formula, symmetry, functional, formation energy per atom [eV atom⁻¹], observed
Ir₂BeZn, Fm3̄m, DFT (r2SCAN), -0.27, -
Tl₂HgSiS₄, I4̄2m, hybrid DFT (HSE06), -0.52, -
Mg3Pd3GeSb2, P3m1, DFT (r2SCAN), -0.58, -
Pd₃ZnSb₈, R3̄, DFT (r2SCAN), -0.22, -
alpha-caesium lead iodide, Pm3̄m, r²SCAN+rVV10, -1.14, CsPbI3 (Pnma): formation enthalpy -538.9 kJ/mol (solution calorimetry in DMSO)
Ca₂ThS₃, C2/m, DFT (r2SCAN), -2.25, -
ThCo₂H₆, P6/mmm, DFT (r2SCAN), -0.33, -
CaNiSn, Pnma, DFT (r2SCAN), -0.50, -
SrAuAl, P2₁3, DFT (r2SCAN), -0.68, -
Zn₂(NH₂)F₃, P222₁, r²SCAN+rVV10, -1.59, -
Li6PtSi2, P3m1, DFT-PBEsol, -0.39, -
PbBiO₂Br (lead bismuth oxybromide), Amm2, DFT (r2SCAN), -1.27, -
NH4GaF4, I-4c2, DFT (r2SCAN), -1.76, -
Ti2AlB2, R-3m, r²SCAN+rVV10, -0.79, -
Ni₂PdZn₂, I4/mmm, DFT (r2SCAN), -0.28, -
Li2YCu2Si2, R-3m, DFT (r2SCAN), -0.47, -